Simulation summary

Q: What does SCAN+rVV10 give for InGa5Sb6 (P31m)?
A: The atomic volume is 29.4 Å³/atom.

Task: estimate the rVV10 result for CuAu-type CuGaS2.
Answer: atomic volume 19.5 Å³/atom
In experiments on CuGaS2 (I-42d), the volume is 18.75 Å³/atom (diffraction).

Task: estimate the r²SCAN+D3(BJ) result for CuAlCOCl4 (P-1).
Answer: atomic volume 22.9 Å³/atom
Experiment gives it a volume of 24.41 Å³/atom (298 K, diffraction).

Q: What does optB88-vdW give for AgAl5 (P4/mmm)?
A: The atomic volume is 16.8 Å³/atom.

Q: What does LDA give for Sr2Ag (Pnnm) (at 2 gigapascals)?
A: The atomic volume is 36.4 Å³/atom.

Task: estimate the PBEsol result for ZnAl2Se4 (P-42m).
Answer: atomic volume 23.4 Å³/atom
Experiment gives ZnAl2Se4 (I-4) a volume of 23.58 Å³/atom (diffraction).

Task: estimate the BEEF-vdW result for RuTaCN (Amm2).
Answer: atomic volume 10.7 Å³/atom

Q: What does WC give for antifluorite Li2O ((110)-plane biaxial strain: -3%)?
A: The atomic volume is 7.9 Å³/atom.
In the lab, unstrained Li2O (Fm-3m) shows a volume of 8.23 Å³/atom (diffraction).

Task: estimate the r2SCAN result for Pd8Te (I4/mmm) (uniaxially strained by +1% along [001]).
Answer: atomic volume 15.6 Å³/atom

Q: What does optPBE-vdW give for TiVMoRuN2 (C2)?
A: The atomic volume is 11.6 Å³/atom.

Q: What does PBEsol give for RbLiCl2 (P4/nmm) (uniaxially strained by +1.6% along [001])?
A: The atomic volume is 25.6 Å³/atom.

Q: What does r2SCAN give for rhombohedral perovskite CsGeBr3?
A: The atomic volume is 36.4 Å³/atom.

Task: estimate the r²SCAN+SOC result for HfIn2 (P4/mmm).
Answer: atomic volume 23.4 Å³/atom

Task: estimate the SevenNet-l3i5 (machine-learned potential) result for ZnCuIr4Sn4 (C2/m).
Answer: atomic volume 18.6 Å³/atom

Q: What does PBEsol give for V4MoC4 (I4/m)?
A: The atomic volume is 9.8 Å³/atom.

Task: estimate the r²SCAN+D3(BJ)-ATM result for WPd3 (I4/mmm) (at 2.5 gigapascals).
Answer: atomic volume 14.5 Å³/atom

Task: estimate the r2SCAN result for AuMgCu2 (P4/mmm).
Answer: atomic volume 14.4 Å³/atom

Q: What does r2SCAN give for GaBP2 (Cm)?
A: The atomic volume is 15.5 Å³/atom.

Task: estimate the PBEsol result for Ti4VMo3C4 (R3m).
Answer: atomic volume 12.2 Å³/atom

Q: What does HSE06 give for SrTaP2O8 (C2/m)?
A: The atomic volume is 13.8 Å³/atom.

Task: estimate the r²SCAN+D3(BJ)-ATM result for HfSc3Ta4Ga4 (I4mm).
Answer: atomic volume 19.0 Å³/atom

Task: estimate the rVV10 result for Sn3S2Se4 (P-3m1).
Answer: atomic volume 26.1 Å³/atom

Task: estimate the r2SCAN result for PbSi5 (C2/m) (-1.2% biaxial strain in the (001) plane).
Answer: atomic volume 22.5 Å³/atom

Task: estimate the r2SCAN result for LiAlF4 (Cmmm).
Answer: atomic volume 9.6 Å³/atom